N12 predicts that CoAlLi2O4 in P2/m, no. 10 has a theoretical energy band gap of 1.29 eV.
rMGGAC predicts that NbHfN2 in P-3m1, no. 164 (2 + 2 superlattice) has a theoretical energy band gap of 0.00 eV.
DFT-HSE06 predicts that TaCsOBr2Cl2 in C2, no. 5 has a theoretical energy band gap of 3.55 eV.
DFT-r2SCAN predicts that CuCd2GaS4 in I-4 has a theoretical energy band gap of 0.97 eV.
DFT (LDA) gives GaHg2CuTeS3 in P1, no. 1 (remark: doubtful: the gap is so narrow that the bands may be crossed or inverted) a theoretical energy band gap of 0.08 eV.
DFT-r2SCAN gives BaAlGaSe4 in Ama2 (+3% uniaxial strain along [001], other dimensions held) a theoretical energy band gap of 2.79 eV.
AM05 gives Al2Co3W in P4/mmm, no. 123 (-0.75% biaxial strain in the (001) plane) a theoretical energy band gap of 0.00 eV.
WC predicts that CdBeSe2 in P-4m2, no. 115 (-0.5% biaxial strain in the (001) plane) has a theoretical energy band gap of 1.45 eV.
DFT-HSE06 gives CuAu-ordered In0.5Ga0.5P in P-4m2, no. 115 (+1% uniaxial strain along [001], other dimensions held) a theoretical energy band gap of 1.73 eV. When unstrained In0.5Ga0.5P (phase not stated) is measured, the band gap is 1.8 eV.
TM gives ordered Mg0.5Zn0.5Te in P-4m2, no. 115 (+2.4% uniaxial strain along [001]) a theoretical energy band gap of 1.87 eV.
HSE12s predicts that ScSbSe in I4/mmm has a theoretical energy band gap of 0.00 eV.
DFT-HSE06 predicts that InHgCsBr6 in P312, no. 149 (on the lattice of CsHgInCl6) has a theoretical energy band gap of 3.66 eV.
DFT-HSE06 predicts that wurtzite zinc(II) sulfide (-1% biaxial strain in the (10-10) plane) has a theoretical energy band gap of 3.35 eV. When unstrained ZnS (2H, P63mc) is measured, the band gap is 3.91 eV (2 K, gap at Gamma).
DFT-r2SCAN gives Rb2CP2 in C2/m, no. 12 a theoretical energy band gap of 1.83 eV.
HSEsol predicts that Al2GaN3 in Immm, no. 71 (+1.5% biaxial strain in the (010) plane, other dimensions held) has a theoretical energy band gap of 3.81 eV. In experiments on Al2GaN3 (alloy, P63mc), the band gap is 4.87 eV (film, optical transmittance and reflectance).
DFT-HSE06 gives Cr3Fe3Ir2N2 in Fmmm a theoretical energy band gap of 0.00 eV.